{"compound": "Rb2Tl8S5", "space_group": "C2/m", "method": "r²SCAN+rVV10", "enthalpy of formation [eV/atom]": -0.58}
{"compound": "SmO(OH)", "space_group": "P21/m", "method": "vdW-DF-cx", "V/N [Å3/atom]": 11.8}
{"compound": "AgGaSiSe4", "space_group": "I-4, tetragonal", "method": "hybrid DFT (HSE06)", "computed lowest direct bandgap [eV]": 2.92}
{"compound": "BaMg2P2", "space_group": "I4/mmm, tetragonal", "method": "DFT (r2SCAN)", "mass density [g/cm3]": 3.41, "signed distance to the hull of all other phases (positive above) [meV atom⁻¹]": 31, "atomisation energy per atom [eV/atom]": 3.55}
{"compound": "NaCuCoS2", "space_group": "P3m1, trigonal", "method": "DFT (r2SCAN)", "mass density [g/cm3]": 4.05, "signed distance to the hull of all other phases (positive above) [meV atom⁻¹]": 5, "atomisation energy per atom [eV/atom]": 3.81, "electronic DOS g(E_F) [per eV per atom]": 0.13}
{"compound": "Tm3NiGe5", "space_group": "R32, rhombohedral", "method": "DFT (PBE)", "remark": "4f moments left out", "net magnetic moment μ [Bohr magnetons per atom]": 0.00}
{"compound": "delafossite CuCoO2", "method": "r²SCAN+U", "mass density [g/cm3]": 6.54, "signed distance to the hull of all other phases (positive above) [meV atom⁻¹]": -10}
{"compound": "RbKCu2F6", "space_group": "P4/nbm, tetragonal", "method": "DFT (r2SCAN)", "enthalpy of formation [eV/atom]": -2.38}
{"compound": "Sr4FeOSe4", "space_group": "R-3m, rhombohedral", "method": "DFT (r2SCAN)", "net magnetic moment μ [Bohr magnetons per atom]": 0.00}
{"compound": "Sm3GaO6", "space_group": "Cmc2_1, orthorhombic", "method": "hybrid DFT (HSE06)", "V/N [Å3/atom]": 14.2, "experiment": "volume 14.28 Å³/atom (diffraction)"}
{"compound": "Li2SiAs2", "space_group": "I-42d, tetragonal", "method": "r²SCAN+rVV10", "mass density [g/cm3]": 3.27, "signed distance to the hull of all other phases (positive above) [meV atom⁻¹]": 37, "atomisation energy per atom [eV/atom]": 3.33}
{"compound": "SrPdSn", "space_group": "Pnma, orthorhombic", "method": "DFT (PBE)", "V/N [Å3/atom]": 25.3}
{"compound": "MnNbO4", "space_group": "P21/c", "method": "DFT (r2SCAN)", "net magnetic moment μ [Bohr magnetons per atom]": 0.00}
{"compound": "LaCo", "space_group": "P6_3/mmc, hexagonal", "method": "DFT (r2SCAN)", "enthalpy of formation [eV/atom]": -0.07}
{"compound": "Fe4Br7F3", "space_group": "P1, triclinic", "method": "r²SCAN+U+rVV10", "net magnetic moment μ [Bohr magnetons per atom]": 0.00}
{"compound": "Rb2NiMnCl6", "space_group": "P4/mmm, tetragonal", "method": "r²SCAN+U", "mass density [g/cm3]": 3.38, "signed distance to the hull of all other phases (positive above) [meV atom⁻¹]": 24}
{"compound": "RbSb2", "space_group": "C2/m, monoclinic", "method": "hybrid DFT (HSE06)", "computed lowest direct bandgap [eV]": 1.07}
{"compound": "SrTa2O6", "space_group": "P4/mmm, tetragonal", "method": "hybrid DFT (HSE06)", "computed energy band gap [eV]": 3.65, "experiment": "SrTa2O6 (orthorhombic, Pnma): band gap 4.4 eV"}
{"compound": "CaHI", "space_group": "P4/nmm, tetragonal", "method": "a fit to the RPA's screening (on r²SCAN's bands)", "range-separation parameter of the model dielectric function [Å⁻¹]": 1.23}
{"compound": "KCrF4", "space_group": "P4/mmm", "method": "r²SCAN+U", "mass density [g/cm3]": 3.02, "signed distance to the hull of all other phases (positive above) [meV atom⁻¹]": 44}
{"compound": "Th2S3-type Ti2O3", "method": "DFT (PBE)", "mass density [g/cm3]": 5.14, "signed distance to the hull of all other phases (positive above) [meV atom⁻¹]": 57, "atomisation energy per atom [eV/atom]": 6.82, "electronic DOS g(E_F) [per eV per atom]": 0.43, "experiment": "Ti2O3 (R-3c): density 4468 kg/m³, cohesive energy 6.7 eV per atom (heat of atomization of crystalline solid)"}
{"compound": "ScCrRh6C", "space_group": "F-43m, cubic", "method": "DFT (PBE)", "mass density [g/cm3]": 9.80, "signed distance to the hull of all other phases (positive above) [meV atom⁻¹]": 8, "atomisation energy per atom [eV/atom]": 5.94, "electronic DOS g(E_F) [per eV per atom]": 0.90}
{"compound": "Ni2TeO6", "space_group": "P312, trigonal", "method": "DFT (r2SCAN)", "mass density [g/cm3]": 5.23, "signed distance to the hull of all other phases (positive above) [meV atom⁻¹]": 91, "atomisation energy per atom [eV/atom]": 4.14}
{"compound": "MgC2", "space_group": "P4_2/mnm, tetragonal", "method": "hybrid DFT (HSE06)", "computed energy band gap [eV]": 3.77}